DFT results

According to MACE-MPA-0 (machine-learned potential), SnPd2Te3Se3 (space group P3m1) has a lowest zone-centre optic mode frequency (negative when imaginary) of 19.35 cm⁻¹.
According to MS1, IrNO<sub>2</sub>F<sub>6</sub> (space group Cmmm) has a max. atomic spin moment m<sub>s</sub> of 1.308 μB.
At the r²SCAN level, InGa<sub>3</sub>Al<sub>2</sub>N<sub>6</sub> (space group R3) shows an effective mass of electrons of 0.21 m_0.
At the GGA-PBEsol level, Ti4Mo3 (space group Cm) (+1% biaxial strain in the (010) plane) shows an average volume per atom of 15.9 Å³/atom.
At the GGA-PBEsol level, VCrO<sub>2</sub> (space group R-3m) (magnetic moments in a 120° spiral) shows a max. atomic spin moment m<sub>s</sub> of 2.933 μB, a magnetic energy difference ΔE vs. the FM-start calculation of -239.7 meV per Cr atom and an average DOS within approximately ±0.4 eV of the Fermi level of 0.702 states/eV per atom.
According to r²SCAN, Ni<sub>5</sub>Cu<sub>7</sub> (space group P3m1) (+2.4% (0001) biaxial strain) (remark: doubtful: the run may have ended in a false, metastable or unconverged electronic or spin state) has a spin polarisation of the electronic states near the Fermi level of -36.34 %.
According to mBEEF, Ti<sub>4</sub>CoNi<sub>3</sub>Si<sub>4</sub> (space group Pm) (remark: doubtful: it includes the strain energy of another functional's geometry) has a ΔH<sub>f</sub> of -0.81 eV per atom.
At the r²SCAN level, Ti3W3Al2C4 (space group P3m1) shows an average DOS within approximately ±0.4 eV of the Fermi level of 0.371 states/eV per atom.
According to PET-OMat-S (machine-learned potential), CrFe6Ge6 (space group P6/mmm) has a lowest zone-centre optic mode frequency (negative when imaginary) of 90.57 cm⁻¹.
At the r²SCAN level, TiRuAl (space group Amm2) (uniaxial [001] strain of -3%) shows an average DOS within approximately ±0.4 eV of the Fermi level of 0.959 states/eV per atom, an elastic strain energy of 8.974 meV per atom and a stress along the uniaxial loading direction (positive for tension) of -6.117 GPa.
According to GGA-PBEsol, Co<sub>4</sub>P<sub>4</sub>Se<sub>3</sub>S (space group R3) (+3% (11-20) biaxial strain) has an elastic strain energy of 25.67 meV per atom and an average in-plane normal stress (+ tensile, − compressive) of 9.574 GPa.
At the rVV10 level, Ta<sub>2</sub>PdS<sub>6</sub> (space group C2/m) (-1.5% (001) biaxial strain) shows an average DOS within approximately ±0.2 eV of the Fermi level of 0.152 states/eV per atom, an elastic strain energy of 3.472 meV per atom and an average in-plane normal stress (+ tensile, − compressive) of -1.880 GPa.
According to HSE06+BSE, YGaCl<sub>6</sub> (space group Fm-3m) has an E<sub>b</sub>^exc of the direct-exciton ground state of 0.992 eV and a refractive index at λ = 589 nm from the Bethe–Salpeter equation of 1.940.
At the optB86b-vdW level, TaVSn<sub>2</sub>Se<sub>8</sub> (space group P-1) (remark: doubtful: it includes the strain energy of another functional's geometry) shows a ΔH<sub>f</sub> of -0.50 eV per atom.
According to HSE06+D3, C<sub>4</sub>H<sub>15</sub>B<sub>11</sub>Br<sub>6</sub>Si (space group P-1) has a theoretical bandgap of 4.96 eV.
According to SevenNet-l3i5 (machine-learned potential), tetragonal LaVO<sub>4</sub> (space group I4<sub>1</sub>/amd) (uniaxial [100] strain of -2%) has an average volume per atom of 15.4 Å³/atom. Experimentally, unstrained LaVO4 (P21/c) has a volume of 13.90 Å³/atom (293 K, diffraction).
At the PET-MAD-S 1.6 (machine-learned potential) level, Si3GeC4 (space group Cm) (Cm order with 42% unlike pairs) shows an average volume per atom of 10.7 Å³/atom.
According to GGA-PBEsol, PX-phase PbTiO<sub>3</sub> has an effective mass of electrons of 1.03 m_0.
At the r²SCAN level, FeZr<sub>2</sub>Ga<sub>2</sub> (space group P4/mbm) (constrained to the FeTi<sub>2</sub>Ga<sub>2</sub> lattice) shows a mean nearest-neighbour (NN) spacing of 2.488 angstrom and an average distance from the Zr site to its 6 nearest neighbors of 2.654 angstrom.
At the PET-MAD-S 1.6 (machine-learned potential) level, Ca<sub>3</sub>PdGa<sub>3</sub>Sn<sub>2</sub> (space group P-62m) shows a K<sub>0</sub> of 56 GPa.
At the PET-OMat-S+D3(BJ) (machine-learned potential) level, C4H5NO4S (space group P-1) (+4.5% biaxial strain in the (001) plane) shows an average volume per atom of 10.6 Å³/atom. In experiments on unstrained C4H5NO4S (P-1), the volume is 10.29 Å³/atom (150 K, diffraction).
According to BLYP, Cd<sub>4</sub>Se<sub>3</sub>Te (space group R3m) (remark: doubtful: it includes the strain energy of another functional's geometry) has a ΔH<sub>f</sub> of -0.61 eV per atom.
At the GGA-PBEsol level, Sr2Cu2SiGe3 (space group Amm2) (remark: without LO-TO splitting) shows an ω<sub>max</sub>(Γ) of 354 cm⁻¹.
At the r²SCAN level, Ti<sub>8</sub>AgPdZn<sub>2</sub> (space group I4/mmm) (uniaxial [001] strain of +0.5%) shows an average DOS within approximately ±0.4 eV of the Fermi level of 0.675 states/eV per atom, an elastic strain energy of 0.060 meV per atom and a stress along the uniaxial loading direction (positive for tension) of 0.295 GPa.
According to evGW0@r²SCAN, In<sub>3</sub>AlP<sub>2</sub>Sb<sub>2</sub> (space group P-4m2) has a theoretical lowest direct band-gap energy E<sub>dir</sub> of 0.862 eV.
At the GGA-PBEsol level, La4WAs2Te (space group P2/m) shows a K<sub>0</sub> of 66 GPa.
According to GGA-PBEsol, NaPdAu<sub>3</sub>C<sub>6</sub>N<sub>6</sub> (space group P312) (at p = 4 GPa) (remark: doubtful: the average over energy may be far from the value at the Fermi level itself, and can even change the other way) has an average DOS within approximately ±0.4 eV of the Fermi level of 0.334 states/eV per atom.
At the GGA-PBEsol level, V<sub>2</sub>MoTiN<sub>4</sub> (space group P-6m2) shows a c<sub>33</sub> of 767.6 GPa, a c<sub>44</sub> of 234.3 GPa, a Poisson's ratio from the Hill-averaged bulk and shear moduli of 0.232, a polycrystalline longitudinal elastic wave velocity v<sub>l</sub> of 9.549 km/s, a polycrystalline shear wave velocity of 5.641 km/s and a Debye temperature Θ<sub>D</sub> from the average sound velocity of 892.0 K.
According to GGA-PBEsol, PbHg2ZnSe4 (space group Pm) has an average DOS within approximately ±0.2 eV of the Fermi level of 0.088 states/eV per atom.
According to WC, Ni<sub>5</sub>Sn<sub>2</sub> (space group P4/mmm) has an average DOS within approximately ±0.2 eV of the Fermi level of 0.438 states/eV per atom.
According to SevenNet-0 (machine-learned potential), Sn<sub>6</sub>AlGaN<sub>2</sub> (space group Amm2) (remark: doubtful: it relaxed to a cell whose proportions differ from the given one's by over 8%) has an average volume per atom of 21.2 Å³/atom.
According to PET-OMat-S (machine-learned potential), Au<sub>3</sub>In<sub>4</sub>Sn (space group P4mm) has an average volume per atom of 23.4 Å³/atom.